First-principles data

LaRu2Si2 (I4/mmm) / PET-OMat-S (machine-learned potential) (remark: without LO-TO splitting) / highest-frequency Γ mode without LO–TO splitting 382 cm⁻¹
NbWAl10 (R-3) / PET-OMAD-S (machine-learned potential) (remark: without LO-TO splitting) / highest-frequency Γ mode without LO–TO splitting 386 cm⁻¹
LaRu3SiSb (P-6m2) / PET-OMAD-S (machine-learned potential) (remark: without LO-TO splitting) / highest-frequency Γ mode without LO–TO splitting 385 cm⁻¹
Cd2SSe (P3m1), +1.5% uniaxial strain along [0001] / LDA (remark: without LO-TO splitting) / highest-frequency Γ mode without LO–TO splitting 271 cm⁻¹
InN (indium nitride) (F-43m), +3% [110] uniaxial strain / PET-OMat-S (machine-learned potential) (remark: without LO-TO splitting) / highest-frequency Γ mode without LO–TO splitting 433 cm⁻¹ [experimental value: InN (F-43m): highest zone-centre phonon 457 cm⁻¹ (film, Raman scattering)]
VF2 (P42/mnm), +1% biaxial strain in the (001) plane / PBE+U (remark: without LO-TO splitting) / highest-frequency Γ mode without LO–TO splitting 459 cm⁻¹
HfSSe, sheet / GGA-PBE (remark: without LO-TO splitting) / highest-frequency Γ mode without LO–TO splitting 302 cm⁻¹
4H-germanium, sheared by +3.6% between the [1-100] and [11-20] axes / GFN1-xTB (tight binding) (remark: without LO-TO splitting) / highest-frequency Γ mode without LO–TO splitting 233 cm⁻¹ [experimental value: unstrained Ge (diamond, Fd-3m): highest zone-centre phonon 300.7 cm⁻¹ (single crystal, 298 K, Raman scattering)]
orthorhombic tridymite (silica) (C2221), (001) in-plane biaxial strain of -2% / non-SCC DFTB (tight binding) (remark: without LO-TO splitting) / highest-frequency Γ mode without LO–TO splitting 1240 cm⁻¹ [experimental value: unstrained SiO2 (P42/mnm): highest zone-centre phonon 966.2 cm⁻¹ (Raman)]
GeHf5N8 (Pm) / SevenNet-0 (machine-learned potential) (remark: without LO-TO splitting) / highest-frequency Γ mode without LO–TO splitting 769 cm⁻¹
YSc2InN4 (I-4m2) / SevenNet-l3i5 (machine-learned potential) (remark: without LO-TO splitting) / highest-frequency Γ mode without LO–TO splitting 503 cm⁻¹
CaAgGe (P-62m) / PET-OMAD-S (machine-learned potential) (remark: without LO-TO splitting) / highest-frequency Γ mode without LO–TO splitting 218 cm⁻¹
rutile GeO2 (P42/mnm), +1% biaxial strain in the (001) plane, other dimensions held / GGA-PBEsol (remark: without LO-TO splitting) / highest-frequency Γ mode without LO–TO splitting 793 cm⁻¹ [experimental value: unstrained GeO2 (rutile, P42/mnm): highest zone-centre phonon 870 cm⁻¹ (single crystal, B2g, Raman)]
B2 NiAl (Pm-3m), +3.6% uniaxial strain along [001], other dimensions held / GGA-PBEsol (remark: without LO-TO splitting) / highest-frequency Γ mode without LO–TO splitting 284 cm⁻¹
CdI2-type tin diselenide, (0001) in-plane biaxial strain of -1.2% / PET-OMAD-S+D3(BJ) (machine-learned potential) (remark: without LO-TO splitting) / highest-frequency Γ mode without LO–TO splitting 239 cm⁻¹
CsCl-type CaTl (Pm-3m), sheared by +2.25% between the [001] and [110] axes / PBE+D3(BJ) (remark: without LO-TO splitting) / highest-frequency Γ mode without LO–TO splitting 145 cm⁻¹